DFT-r2SCAN gives TiSi2O6 [C2/c, No. 15] a density of 3.17 g/cm³ and a cohesive energy of 6.55 eV/atom.
DFT-PBEsol gives La5Si4 [P6/mmm, No. 191] (compare: mixture) a volume in PBEsol of 25.79 Å³ per atom, a formation energy in PBEsol of -0.704 eV per atom and a largest moment on an atom in PBEsol of 0.00 μB. When La5Si4 (P41212) is measured, the volume is 27.78 Å³/atom (diffraction).
DFT-r2SCAN predicts that La2Th2Ge3 [I213, No. 199] has a shear modulus of 31 GPa and a Young's modulus of 82 GPa.
DFT-r2SCAN gives BaCu4Ag [Cmmm, No. 65] a volume of 17.8 Å³/atom.
r2SCAN+rVV10 gives hexagonal YGaO3 [P63cm, No. 185] an energy of formation of -3.05 eV/atom.
DFT-r2SCAN predicts that TlScO3 [Ibca, No. 73] has an energy of formation of -2.27 eV/atom.
DFT-r2SCAN predicts that NiCu2Ag3Al2 [P4/nmm, No. 129] has a bulk modulus of 129 GPa.
DFT-HSE06 gives Ga24NbB7N32 [P1, No. 1] a calculated band gap with spin-orbit coupling of 1.52 eV, a density of 5.66 g/cm³ and an energy above competing phases of 242 meV/atom.
r2SCAN+rVV10 predicts that CsRb2Pd4Sn2 [Fmm2, No. 42] (remark: the magnetic order is undecided) has a net moment of 0.07 μB/atom.
DFT-r2SCAN gives MnNb17O18 [Pmmm, No. 47] a density of 7.12 g/cm³, an energy above competing phases of 20 meV/atom, a cohesive energy of 6.74 eV/atom and a states at Fermi level of 0.33 per eV per atom.
DFT-r2SCAN gives the (10-10) surface of YZrWOs3 [P63mc] a surface energy of 2.44 J/m2.
DFT-r2SCAN predicts that HfTi3C4 [R-3m] has a net moment of 0.00 μB/atom.
DFT-r2SCAN predicts that Na2PtCuAl4Ge2 [I4/mmm] has an energy of formation of -0.43 eV/atom.
DFT-r2SCAN predicts that PbSiC2 [Pna21, No. 33] has a density of 7.83 g/cm³, an energy above competing phases of 747 meV/atom and a cohesive energy of 5.08 eV/atom.
DFT-r2SCAN gives the Pt2CuAl (221) surface [P4/mmm, No. 123] a surface energy of 1.94 J/m2.
DFT-r2SCAN predicts that interstitial O in La8Ni3CoO16 [C2/m] has a binding energy of one added O atom of 1.27 eV, a volume that one added O atom takes up of -3.2 Å³, a change of the cell's net moment with one O atom added of 0.08 μB and a size of the change of volume on adding one O atom of 3.2 Å³.